First-principles data

Y2Cs2S3O (space group Pm, no. 6) / MACE-MPA-0 (machine-learned potential) / bulk modulus B 38 GPa
LiNbO3 (lithium niobate) (space group C2/m, no. 12) / PBE / mean atomic volume 12.6 Å3/atom; vs experiment: LiNbO3 (R3c): volume = 10.62 Å³/atom (293 K, diffraction)
VNbO5 (space group Pm), +1.6% biaxial strain in the (001) plane / PBE / directionally averaged hole effective mass (harmonic mean) 2.094 m₀
GaAgSeTe (space group P3m1, no. 156), -0.8% [0001] uniaxial strain / PBE+D3(BJ) / DOS within ~0.2 eV of EF 0.354 states/eV per atom / average Fermi velocity 6.294 10⁵ m/s
TaTi3Si3Ge (space group Pm, no. 6) / PET-OMat-S (machine-learned potential) / formation energy from the elements -0.63 eV atom⁻¹
Co3CdCs4F12 (space group C2, no. 5) / PBE+U / net magnetic moment μ 0.15 μ_B/atom
Co2TiRuSi8 (space group Pmm2) / MACE-MPA-0 (machine-learned potential) / lowest Γ-point phonon frequency excluding acoustic modes (imaginary reported as negative) 81.88 cm^-1
Mg2AsCl (space group P3m1, no. 156), biaxially strained by +2.4% in the (0001) plane / PBEsol / lowest Γ-point phonon frequency excluding acoustic modes (imaginary reported as negative) 64.12 cm^-1
Zn3Bi2 (space group Pn-3m) / PBEsol / mean atomic volume 26.7 Å3/atom
ZnMgO2 (space group P3m1, no. 156), biaxially strained by +3% in the (0001) plane / PBEsol / length of lattice vector a 3.365 Å / unit cell dimension c 4.903 Å / mass per unit volume 4.202 g/cm^3 / average nearest-neighbour interatomic distance 1.994 Å / shortest Mg–neighbor distance in the first coordination shell 1.988 Å / distance from Mg to its farthest first-shell neighbor 2.010 Å
Ni6CoMn (space group P4/mmm, no. 123), +1.5% shear deformation between [100] and [001] / PBE / average nearest-neighbour interatomic distance 2.475 Å / shortest Ni–neighbor distance in the first coordination shell 2.464 Å / distance from Ni to its farthest first-shell neighbor 2.564 Å
Hg3CdTe4 (space group P-4m2, no. 115), +4.5% shear deformation between [100] and [001] / WC (remark: without LO-TO splitting) / highest phonon wavenumber at q = 0 (without LO–TO splitting) 157 cm^-1
Sn2In2Cu (space group C2/c, no. 15), +1% (100) biaxial strain, out-of-plane dimension fixed / SevenNet-l3i5 (machine-learned potential) / strain energy 1.485 meV atom⁻¹ / average of the two in-plane principal stresses (tension taken as positive) 0.952 GPa
SnPt2Se6 (space group P-3m1) / rev-vdW-DF2 / DOS within ~0.2 eV of EF 0.172 states/eV per atom
Ti2ZrPb3O9 (space group P4mm, no. 99), +1% [110] uniaxial strain / PBE / conduction-band effective mass 0.98 m₀
PtNi (space group Pm-3m, no. 221) / PBE / DOS within ~0.2 eV of EF 1.771 states/eV per atom / average Fermi velocity 3.057 10⁵ m/s / ΔE relative to the CuPt-type structure 46.80 meV atom⁻¹
InMg5 (space group P-62m, no. 189), biaxially strained by +0.8% in the (0001) plane / PBE / mean atomic volume 23.2 Å3/atom
GaInZn2O5 (space group P6_3/mmc, no. 194), biaxially strained by -1.5% in the (0001) plane / PBEsol / strain component in the direction normal to (0001) 1.372 %
trigonal magnesium arsenide, biaxially strained by +2% in the (10-10) plane / GW (G0W0@PBE) / calculated smallest valence-to-conduction band gap at the same k-point 1.605 eV; vs experiment: unstrained Mg3As2 (cubic, Ia-3): band gap = 2.6 eV
Cu2NiF6 (space group P42/mnm) / PBE+U / net magnetic moment μ 0.00 μ_B/atom
TiSi2O6 (space group C222, no. 21), under 3 GPa pressure / PBE / calculated E_gap 4.39 eV
hexagonal barium titanate, -2% [0001] uniaxial strain / rigid-ion Morse (force field) / mean atomic volume 13.2 Å3/atom; vs experiment: unstrained BaTiO3 (P63/mmc): volume = 13.21 Å³/atom (296 K, diffraction)
Hg (mercury) (space group P6/mmm, no. 191), uniaxial ε_[0001] = +1.6%, ε⊥ = 0 / LDA (remark: doubtful) / DOS within ~0.2 eV of EF 0.168 states/eV per atom
WNb3S8 (space group Imm2, no. 44) / GFN1-xTB (tight binding) (remark: doubtful: this method may have relaxed the cell to another structure than the given one) / mean atomic volume 16.8 Å3/atom
Ge3Si3N8 (space group R3, no. 146) / RPBE (remark: doubtful: it includes the strain energy of another functional's geometry) / formation energy from the elements -0.30 eV atom⁻¹
GaIn3Te2Se2 (space group P3m1, no. 156), uniaxial ε_[1-100] = +2%, ε⊥ = 0 / r²SCAN+D3(BJ) / directionally averaged hole effective mass (harmonic mean) 0.169 m₀ / strain energy 2.461 meV atom⁻¹ / uniaxial stress (tension positive) 1.274 GPa
La3Ta2N3O4 (space group I-4m2), -2.25% uniaxial strain along [110] / r2SCAN / average transverse strain 0.781 %
bcc potassium / r²SCAN+D3(BJ)+SOC / DOS within ~0.2 eV of EF 0.686 states/eV per atom / average Fermi velocity 9.143 10⁵ m/s / GH 1.37 GPa / VRH-averaged elastic modulus E 3.66 GPa / elastic stiffness constant C11 4.26 GPa / elastic stiffness constant C12 3.33 GPa; vs experiment: shear modulus = 0.9 GPa (Voigt-Reuss-Hill average of measured elastic constants), Young's modulus = 3.5 GPa, C11 = 3.7 GPa (bcc, single crystal, 298 K), C12 = 3.18 GPa (bcc, single crystal)
NbK2SbO6 (space group Fm-3m, no. 225) / LAK (remark: doubtful: it includes the strain energy of another functional's geometry) / formation energy from the elements -2.33 eV atom⁻¹
Al3In2CuO8 (space group Cm, no. 8), +1.6% (001) biaxial strain, out-of-plane dimension fixed / MACE-MPA-0 (machine-learned potential) / strain energy 6.258 meV atom⁻¹ / average of the two in-plane principal stresses (tension taken as positive) 5.319 GPa
zinc-blende aluminum phosphide (space group F-43m, no. 216), constrained to the GaP lattice / r²SCAN+D4 / GH 52.14 GPa / VRH-averaged elastic modulus E 133.0 GPa / elastic stiffness constant C11 145.1 GPa / elastic stiffness constant C12 75.76 GPa / elastic stiffness constant C44 68.56 GPa
Na3SbAs2Cl2 (space group Fmm2, no. 42) / r²SCAN+D3(BJ) / calculated E_gap 0.00 eV